Computed values

With r²SCAN, we obtain for RhPt12Zn3 [P4/mmm] a volume per atom of 14.8 Å³/atom.
Calculations on tetragonal Sc2Au2In [P4/mbm] with r²SCAN yield a volume per atom of 20.2 Å³/atom.
With r²SCAN, we obtain for LiVCoAl [F-43m] a volume per atom of 11.7 Å³/atom.
Calculations on monoclinic Rb2Li2ZrS4 [C2/m] with r²SCAN yield a volume per atom of 22.9 Å³/atom.
With r²SCAN, we obtain for trigonal Rb3SrHg2F9 [P-3m1] a volume per atom of 19.6 Å³/atom.
Calculations on monoclinic C3H18ClLaNO13P3 [Cc] with r2SCAN+rVV10 yield a volume per atom of 9.5 Å³/atom. When it is measured, the volume is 9.81 Å³/atom (150 K, diffraction).
With r2SCAN+rVV10, we obtain for monoclinic C16H17N5O2 [Cc] a volume per atom of 8.9 Å³/atom.
Calculations on tetragonal Sc2RuGa [P4/mmm] with r²SCAN yield a volume per atom of 17.3 Å³/atom.